DFT results

| crystal | symmetry | system | expt. | functional | remark | result |
|---|---|---|---|---|---|---|
| cubic magnesium monoxide (MgO) | Fm$\bar{3}$m | +1.5% isotropic strain within the (111) plane | unstrained MgO (Fm-3m): volume = 9.34 Å³/atom (diffraction) | LDA | - | mean atomic volume 9.2 A^3/atom |
| HfZrS$_{4}$ (hafnium zirconium sulfide) | - | freestanding sheet | - | PBE | doubtful | conduction-band effective mass 0.43 m₀ |
| rhombohedral MnBi$_{2}$Se$_{4}$ | - | - | MnBi2Se4 (C2/m): ordered moment = 3.45 μB (single crystal, for Mn, 4.2 K, single-crystal neutron diffraction) | LDA | - | highest spin magnetic moment among all atomic sites 4.251 μ_B |
| moissanite-6H (carborundum) | - | +0.5% isotropic strain within the (0001) plane | - | Tersoff (force field) | - | E$_{strained}$ − E$_{unstrained}$ 0.900 meV/atom; average of the two in-plane principal stresses (tension taken as positive) 2.931 GPa |
| monoclinic Mn$_{2}$Ni$_{3}$O$_{8}$ (manganese nickel oxide) | C2/m | - | - | r2SCAN | - | net magnetic moment μ 0.77 μB per atom |
| hexagonal La$_{2}$Ni$_{8}$AlGa intermetallic | P$\bar{6}$m2 | - | - | MACE-MPA-0 (machine-learned potential) | - | formation energy -0.42 eV atom⁻¹ |
| trigonal Hf$_{3}$TiAl$_{2}$C$_{2}$ (hafnium titanium aluminum carbide) | P$\bar{3}$m1 | 17% unlike-species pairs, P$\bar{3}$m1 ordering | - | PET-MAD-S 1.6 (machine-learned potential) | - | aggregate shear-wave velocity V$_{S}$ 3.604 km s⁻¹; Debye temperature from elastic wave velocities 470.9 K |
| Al2TeSe | R3m | - | - | r2SCANh | - | computed minimum vertical band gap 2.277 eV |
| hexagonal Co$_{3}$Au$_{3}$Sn$_{2}$ intermetallic | P$\bar{6}$m2 | (0001) plane strained biaxially by +3%, remaining dimensions unchanged | - | PET-OMat-S (machine-learned potential) | - | E$_{strained}$ − E$_{unstrained}$ 17.58 meV/atom; average of the two in-plane principal stresses (tension taken as positive) 5.104 GPa |
| monoclinic PtCu$_{2}$Al intermetallic | P2/m | - | - | revTPSS | - | formation energy -0.41 eV atom⁻¹ |
| MoWSe$_{4}$ (molybdenum tungsten selenide) | - | freestanding sheet | - | r2SCAN | doubtful: it includes the strain energy of another functional's geometry | formation energy -0.68 eV atom⁻¹ |
| A15 Cr$_{3}$Ge | - | ε_[110] = -2%, uniaxial | - | PBEsol | - | density of states within about 0.2 eV of the Fermi energy 0.736 states/eV per atom; E$_{strained}$ − E$_{unstrained}$ 5.402 meV/atom; uniaxial stress (tension positive) -7.535 GPa |
| tetragonal Hf$_{2}$NbCN$_{2}$ | I4mm | - | - | LDA | - | density of states within about 0.2 eV of the Fermi energy 0.290 states/eV per atom |
| orthorhombic HfTiSi$_{4}$ (hafnium titanium silicide) | Amm2 | ε_[100] = -0.75%, uniaxial | - | PBE | - | density of states within about 0.2 eV of the Fermi energy 0.240 states/eV per atom; E$_{strained}$ − E$_{unstrained}$ 0.695 meV/atom; uniaxial stress (tension positive) -1.828 GPa |
| nitratine (nitrate of soda) | R$\bar{3}$c | pressure: 6 GPa | NaNO3 (R-3c): highest zone-centre phonon = 1384 cm⁻¹ (powder, film, micro-Raman) | LDA | without LO-TO splitting | maximum zone-center phonon frequency (no LO-TO splitting) 1473 cm-1 |
| PbF2 | Fm-3m | - | highest zone-centre phonon = 257 cm⁻¹ (300 K, Raman scattering) | BLYP | without LO-TO splitting | maximum zone-center phonon frequency (no LO-TO splitting) 241 cm-1 |